{"formula": "CaYS2", "sg": "R-3m", "xc": "PBEsol", "formation energy [eV per atom]": -2.18}
{"formula": "AgTlTe", "sg": "Cmcm", "xc": "r²SCAN", "density [g/cm³]": 8.462, "mean distance to the nearest neighbour [Å]": 3.092, "lattice constant a [Å]": 4.629, "lattice constant b [Å]": 15.68, "lattice constant c [Å]": 4.755, "shortest distance from Ag to another atom [Å]": 2.922}
{"formula": "BeZnTeSe", "sg": "P1, No. 1", "xc": "r2SCAN+D3(BJ)-ATM+SOC", "volume [Å³ per atom]": 22.4}
{"formula": "Zn4SSe2Te", "sg": "Pmm2", "xc": "DD-PBE0", "calculated band gap [eV]": 2.05}
{"formula": "VFe2Cu", "sg": "I-4m2, No. 119", "case": "lattice fixed to that of VCuPd2", "xc": "PBEsol", "remark": "doubtful; without LO-TO splitting", "highest zone-center phonon [cm⁻¹]": 213}
{"formula": "ordered Ba0.75Ca0.25", "sg": "P4/mmm, No. 123", "case": "lattice fixed to that of Ba3Sr", "xc": "WC", "calculated band gap [eV]": 0.00}
{"formula": "Hg2Cd2Se3Te", "sg": "Pm, No. 6", "case": "biaxial ε∥ = -0.75%, (100) plane", "xc": "PBEsol", "remark": "without LO-TO splitting", "highest zone-center phonon [cm⁻¹]": 189}
{"formula": "RbHgBiBr3Cl3", "sg": "P1", "xc": "HSE06", "calculated smallest direct gap [eV]": 3.935}
{"formula": "HfTi2Ru3Al6", "sg": "Imm2, No. 44", "xc": "HSE06", "formation energy [eV per atom]": -0.66}
{"formula": "AuC2N3", "sg": "Cmcm, No. 63", "xc": "rVV10", "remark": "without LO-TO splitting", "highest zone-center phonon [cm⁻¹]": 2349}
{"formula": "Ag2AlBS4", "sg": "I-4, No. 82", "xc": "LDA", "hole mass (harmonic mean over directions) [m_e]": 0.859}
{"formula": "Ba2PdCu", "sg": "R3m, No. 160", "xc": "SevenNet-0 (machine-learned potential)", "formation energy [eV per atom]": -0.42}
{"formula": "TiSiO4", "sg": "Cmmm, No. 65", "xc": "N12", "volume [Å³ per atom]": 8.9}
{"formula": "Ni5Pb", "sg": "R32, No. 155", "xc": "PBEsol", "magnetic moment [μB per atom]": 0.09}
{"formula": "In8Bi3P5", "sg": "I-4m2, No. 119", "xc": "r²SCAN", "formation energy [eV per atom]": -0.18}
{"formula": "KNbO3", "sg": "P4mm", "xc": "PET-MAD-S 1.6 (machine-learned potential)", "remark": "without LO-TO splitting", "highest zone-center phonon [cm⁻¹]": 608, "experiment": "KNbO3 (orthorhombic perovskite, Amm2): highest zone-centre phonon = 600 cm⁻¹ (ceramic, 300 K, Raman)"}
{"formula": "PdMn3B2", "sg": "Fmm2, No. 42", "xc": "HSE06", "volume [Å³ per atom]": 11.5}
{"formula": "Cu2GeTe3", "sg": "Imm2, No. 44", "case": "biaxial ε∥ = +2%, (010) plane", "xc": "PBEsol", "volume [Å³ per atom]": 26.8}
{"formula": "ordered Hf0.75Ti0.25O2", "sg": "Immm, No. 71", "xc": "r²SCAN", "remark": "without LO-TO splitting", "highest zone-center phonon [cm⁻¹]": 809}
{"formula": "MgNb2B6", "sg": "P6/mmm, No. 191", "xc": "HSE06", "bulk modulus [GPa]": 260}
{"formula": "CsSbSTe", "sg": "R3m", "xc": "r²SCAN", "volume [Å³ per atom]": 34.3}
{"formula": "WTiN", "sg": "P2/m, No. 10", "xc": "rVV10", "remark": "doubtful: it includes the strain energy of another functional's geometry", "formation energy [eV per atom]": -0.67}
{"formula": "GaBiS4", "sg": "Cmmm, No. 65", "xc": "mTASK", "density of states within about 0.2 eV of the Fermi level [states/eV per atom]": 0.450}
{"formula": "ScInAlN3", "sg": "P3m1, No. 156", "case": "ε_[1-100] = -2.25%, uniaxial", "xc": "PBEsol", "volume [Å³ per atom]": 10.6}
{"formula": "Ca4PCl5", "sg": "C2/m, No. 12", "case": "uniaxial ε_[100] = +2%, ε⊥ = 0", "xc": "PBEsol", "energy relative to the unstrained cell [meV/atom]": 2.114, "uniaxial stress, positive in tension [GPa]": 1.216}
{"formula": "Ba2MgInZn2Ga4", "sg": "C222", "case": "-0.5% biaxial strain in the (001) plane", "xc": "PBEsol", "energy relative to the unstrained cell [meV/atom]": 0.378, "mean in-plane stress, positive in tension [GPa]": -0.516}
{"formula": "Rb4AuI3", "sg": "Cmmm, No. 65", "case": "under an applied pressure of 4 GPa", "xc": "PBEsol", "volume [Å³ per atom]": 37.7}
{"formula": "MgCdRh2N2", "sg": "P4/mmm", "xc": "RPA@r2SCAN", "remark": "doubtful: it includes the strain energy of another functional's geometry", "formation energy [eV per atom]": 0.14}
{"formula": "B4PAsSb2", "sg": "R3m, No. 160", "xc": "AK13", "calculated smallest direct gap [eV]": 1.184}
{"formula": "CsZnI3", "sg": "Cmc21", "xc": "PBEsol", "transverse speed of sound in a polycrystal [km/s]": 0.884, "elastic Debye temperature [K]": 84.36}
{"formula": "MoCo8", "sg": "I4/mmm", "xc": "PET-OMat-S (machine-learned potential)", "lowest optical phonon at the zone centre (negative if imaginary) [cm⁻¹]": 147.4}
{"formula": "Pd2CuAs", "sg": "Fm-3m, No. 225", "xc": "r²SCAN", "volume [Å³ per atom]": 14.4}